First-principles data

compound; space group; case; functional; calculated band gap [eV]; experimental value
ordered Sn0.0625Si0.25Ge0.6875; Pm; +1% biaxial strain parallel to (010); DFT-HSE06; 0.59; -
ordered Hf0.25Zr0.25Ti0.5O2; Cmm2; uniaxial strain ∥ [100]: -1%; MS2; 2.69; -
tetragonal CaC2; -; -; GW (G₀W₀@PBE); 3.20; -
HfTiMo2CN3; P3m1; -; revTPSS; 0.00; -
Ruddlesden-Popper Ba2PbO4; I4/mmm; under 15 GPa; HSE06@PBE; 2.76; Ba2PbO4 (I4/mmm): optical gap 1.45 eV (from a Tauc plot, at an unstated temperature, by diffuse reflectance, on a powder)
ordered ZnSi0.5Ge0.5P2; Pc; +3.6% biaxial strain parallel to (010); DFT-PBEsol; 0.67; -
rock-salt LaTe; Fm-3m; -; AM05; 0.00; band gap 0 eV (NaCl type, a metal, no gap)
HfSiC2; P3m1; +1.5% biaxial strain in the (0001) plane; HSE06@PBE; 1.54; -